formula; symmetry; system; method; remark; result; measured
CuAu-ordered CuInS2; -; +1% uniaxial strain along [110]; PET-OMat-S (machine-learned potential); -; volume 21.8 Å3/atom; unstrained CuInS2 (I-42d): volume 21.22 Å³/atom (diffraction)
PbNb2O6; Pmma; on the lattice of BaNb2O6; r2SCAN meta-GGA; doubtful: two programs disagree under PBEsol; average Pb-site bond length (6 nearest neighbors) 2.733 Å; -
YCoGa5; P4/mmm; -; r2SCAN meta-GGA; -; volume 16.9 Å3/atom; -
Fe3Ga; Pm-3n; -; v2-sregTM; -; net spin moment 1.77 μ_B/atom; -
Pd2Bi; Cmc21; -; SOGGA; -; formation enthalpy -0.24 eV per atom; -
MgTi3C; Pm-3m; on the lattice of MgZr3C; r2SCAN meta-GGA; -; "reflectivity R(λ = 589 nm) 56.42 %; RI at 589 nm 3.238; k at 589 nm 3.430; RI at 193 nm 1.018; k at 193 nm 1.560"; -
C4H10N4Te2; P-1; at 4 GPa; vdW-DF2; -; CBM effective mass 2.58 m_0; -
Sc2In2Sb3F3; C2; -; PET-MAD-S 1.6+D3(BJ) (machine-learned potential); -; lowest Γ-point phonon frequency excluding acoustic modes (imaginary reported as negative) 39.04 1/cm; -
WV2C; Cmcm; +1% uniaxial strain along [100]; AM05; -; average DOS within approximately ±0.2 eV of the Fermi level 0.484 states/eV per atom; -
Pb2Mg3SnS6; P3m1; -; GGA-PBEsol; -; volume 21.2 Å3/atom; -
C18H12N4; P-1; +3% biaxial strain in the (001) plane; rVV10; -; volume 10.8 Å3/atom; unstrained C18H12N4 (P-1): volume 11.19 Å³/atom (295 K, diffraction)
Ag3Sn; P63/mmc; -; HSE06 hybrid DFT; doubtful: it includes the strain energy of another functional's geometry; ΔE relative to Pmmn 4.36 meV atom⁻¹; -